Calculated properties

TaNbTe [P4/nmm] by DFT-PBE → density 9.85 g/cm³, energy above competing phases -3 meV/atom, cohesive energy 6.13 eV/atom, states at Fermi level 1.05 per eV per atom
Li3BaAlTe4 [No. 23] by HSEsol → net magnetic moment 0.00 μB per atom
Li2FeO3 [No. 70] by DFT-HSE06 → largest atomic moment 3.16 μB, magnetisation 0.00 T, lead of parallel spins over the best other order -53 meV per magnetic atom
Au2AsS2 [No. 12] by r²SCAN+rVV10 → formation energy -0.09 eV per atom
S2O3F4 [No. 1] by r²SCAN+D3 → volume 13.7 Å³ per atom
VNiP [No. 189], double counting: fixed, kelvin: 600 by PBEsol+DMFT at 600 K with a fixed double counting, paramagnetic → paramagnet's gap by DMFT 0.0 eV, mass enhancement by DMFT 1.5, electronic heat capacity coefficient γ by DMFT, per formula unit 10.7 mJ/(mol K²), paramagnet's largest lasting local moment along one axis by DMFT 0.6 μB, largest instantaneous local moment along one axis by DMFT 1.98 μB
Ba3SiO3 [No. 121] by G0W0 with the Wannier-Mott model (from r²SCAN) → energy of the lowest direct exciton by G0W0 and the Bethe-Salpeter equation 1.40 eV
half-Heusler YAuSn by DFT-PBE → density 8.78 g/cm³, cohesive energy 4.35 eV/atom, states at Fermi level 0.04 per eV per atom
SrGa2Te4 [No. 97] by r²SCAN+rVV10 → volume 32.6 Å³ per atom [expt.: SrGa2Te4 (Cccm): volume 32.54 Å³/atom (diffraction)]
WO3 [No. 19] by r²SCAN+D4 → volume 13.0 Å³ per atom [expt.: WO3 (P21/c): volume 13.22 Å³/atom (diffraction)]
YCrAs2 [No. 166] by DFT-PBE → density 6.00 g/cm³, energy above competing phases 106 meV/atom, cohesive energy 4.34 eV/atom, states at Fermi level 0.18 per eV per atom
Ta2H [No. 77] by DFT-r2SCAN → volume 13.0 Å³ per atom
CsLuI2Cl2 [No. 63] by r²SCAN+rVV10 → net magnetic moment 0.00 μB per atom
double perovskite La2CoRuO6 by r²SCAN+U → formation energy -2.60 eV per atom
HfGeO4 [No. 88] by DFT-r2SCAN → density 8.45 g/cm³, energy above competing phases -14 meV/atom, cohesive energy 6.42 eV/atom
LaTeI [No. 14] by r²SCAN+rVV10 → volume 39.1 Å³ per atom
K3Ir2O7 [No. 139] by DFT-r2SCAN → formation energy -1.18 eV per atom
DyPtSn [No. 189] by DFT-r2SCAN (remark: 4f levels left out) → theoretical band gap 0.00 eV
Ni2Fe3F12 [No. 12] by r²SCAN+U (remark: the magnetic order is undecided) → net magnetic moment 0.59 μB per atom
GdMn3B2 [P6/mmm] by DFT-r2SCAN → net magnetic moment 0.03 μB per atom
ordered Cs0.25K0.75B3H8 [No. 25] by DFT-r2SCAN → formation energy -0.26 eV per atom
CoAu2CrO4 [P-3m1] by r²SCAN+U → volume 11.5 Å³ per atom
MnGa2 [P4/mmm] by DFT-r2SCAN → bulk modulus 77 GPa
CrV5O6 [No. 166] by r²SCAN+U → largest atomic moment 3.01 μB, magnetisation 0.00 T, size of the spin polarisation at Fermi level 0.0 %, lead of parallel spins over the best other order -223 meV per magnetic atom